First-principles data

MACE-MPA-0 (machine-learned potential) run on Ba2IrRh3Ga10 (Cm) finished: E_form = -0.54 eV per atom
HSE06 run on CdZnGe2As4 (I-4) finished: E_form = -0.19 eV per atom
GGA-PBEsol run on CuFeSe2 (P-42m), Mg-on-Cu substitution (Mg_Cu) (6-fold site), 1 in 8 finished: density of states within about 0.4 eV of the Fermi energy = 0.506 states/eV per atom, total magnetic moment per cell = 0.000 μB, maximum site-projected spin moment = 2.864 μB
HSE06 run on In3GaSeS3 (Pm), Pb substituting for In (next to 1 In and 3 S), 1 in 12 (remark: doubtful: it includes the strain energy of another functional's geometry) finished: substitution energy = 1.53 eV
GGA-PBEsol run on Ca2NbN3 (C2/c) (remark: without LO-TO splitting) finished: highest phonon wavenumber at q = 0 (without LO–TO splitting) = 749 cm⁻¹
r2SCAN+D3(BJ)-ATM run on Mg2Zr2Ti (I4/mmm), (110) facet, 4.3 Å film finished: workfunction = 3.59 eV
r2SCAN+SOC run on Ba3Ca (P4/mmm), (110) surface, 10.1 Å film finished: workfunction = 2.44 eV
r²SCAN run on IrGe (Pnma) finished: E_form = -0.35 eV per atom; vs experiment: formation enthalpy = -66.21 kJ/mol, or -0.3431 eV/atom (direct synthesis calorimetry)
r²SCAN run on Cs2YbCl4 (I4/mmm), (100) facet, 10.6 Å film finished: surface formation energy = 0.21 J/m2
HSE06+D3(BJ) run on ZrSnS2Se2 (C2/m), In-on-Sn substitution (In_Sn), 1 in 6 finished: calculated max. energy gap near EF = 0.476 eV, calculated energy of the lowest unoccupied state relative to the highest occupied state = 0.000 eV
HSEsol run on ordered SrGa1.5Al2.5 (C222), Zn-on-Al substitution (Zn_Al) (site 2 of 4), 1 in 15 finished: density of states within about 0.4 eV of the Fermi energy = 0.201 states/eV per atom
PBEsol+DMFT run on Fe2Co3Pt (P4/mmm), neutral Pt vacancy, 24-atom cell finished: largest long-lived d-shell local moment in the paramagnetic state = 2.582 μB, highest instantaneous on-site magnetic moment of the d electrons = 2.799 μB
r²SCAN run on LaGa2Si2 (P-3m1), As-on-Si substitution (As_Si), 1 in 18 finished: substitution energy = -0.81 eV
HSE06 run on AlGaTe5 (I-4) finished: shear modulus (VRH average) = 16.68 GPa, VRH-averaged elastic modulus E = 36.98 GPa, energy relative to the composition-weighted average of Ga2Te5 and Al2Te5 in their I4/m forms = 0.855 meV atom⁻¹, Poisson's ratio from the Hill-averaged bulk and shear moduli = 0.109, longitudinal sound speed in the polycrystalline material = 2.665 km s⁻¹, polycrystalline shear wave velocity = 1.766 km s⁻¹
HSE06 run on ordered Sn2.5Si0.5N4 (R-3m) finished: volume = 12.2 Å³/atom
HSE06 run on ordered Sn0.25Si0.25Ge0.5 (Pmm2) finished: calculated max. energy gap near EF = 0.321 eV, calculated energy of the lowest unoccupied state relative to the highest occupied state = 0.321 eV